Compound  Symmetry  Case  Theory  Remark  Result  experimental value
cubic perovskite BZO  -  applied [001]–[110] shear of +2.25%  DFT-PBE  -  orientationally averaged effective hole mass (harmonic average) 1.230 m0; energy difference ΔE with respect to the unstrained lattice 1.988 meV per atom; σ_shear 1.944 GPa  -
TiCrCN  R3m  -  DFT-r2SCAN  not the ground state  total magnetic moment per atom 0.6 μB/atom  -
K5AuO2I2  Pbam, no. 55  -  PBE+D3(BJ)  -  theoretical bandgap 2.1 eV  -
Pb2ZrNbO6  P4mm, no. 99  -  DFT-r2SCAN  -  density of states within about 0.2 eV of the Fermi energy 0.431 states/eV per atom  -
NaBa3N  P63/mmc  -2% biaxial strain in the (10-10) plane  DFT-PBEsol  -  unit cell dimension c 6.721 Å; D_calc 3.685 g/cm³; average nearest-neighbor distance 2.971 Å; d_min(Ba–first shell) 2.682 Å; maximum first-shell bond length around barium 2.693 Å; strain along the (10-10) plane normal 1.586 %  unstrained NaBa3N (P63/mmc): c = 6.982 Å
Mg4PbSi  R3m, no. 160  in the unit cell of In4PbSi  r2SCAN+rVV10  -  density of states within about 0.2 eV of the Fermi energy 0.440 states/eV per atom  -
OsRuAs4  P2/m, no. 10  +1.5% strain along the [001] axis, no transverse cell relaxation  DFT-PBE  -  wavenumber of the lowest-lying optical phonon at the Brillouin zone centre (negative if imaginary) 128.3 cm^-1  -
ordered AlP0.5Sb0.5  P-4m2, no. 115  in the unit cell of Al2AsSb  DFT-PBEsol  -  wavenumber of the lowest-lying optical phonon at the Brillouin zone centre (negative if imaginary) 101.4 cm^-1  -
Mn2NiPd  P4/mmm, no. 123  -  DFT-PBE  -  mean atomic volume 13 Å³/atom  -
A15 Ta3Au  -  under biaxial strain of -0.75% in the (001) plane  DFT-PBEsol  -  density of states within about 0.2 eV of the Fermi energy 1.373 states/eV per atom; energy difference ΔE with respect to the unstrained lattice 2.959 meV per atom; mean biaxial stress (tension positive) -3.708 GPa  -
SnMgGe2N4  Cm  +2.4% biaxial strain in the (001) plane  DFT-PBEsol  -  maximum first-shell bond length around nitrogen 2.067 Å; strain along the (001) plane normal -1.337 %  -
PtSeTe  P3m1  -  vdW-DF2  doubtful: it relaxed to a cell whose proportions differ from the given one's by over 8%  wavenumber of the lowest-lying optical phonon at the Brillouin zone centre (negative if imaginary) 110.2 cm^-1  -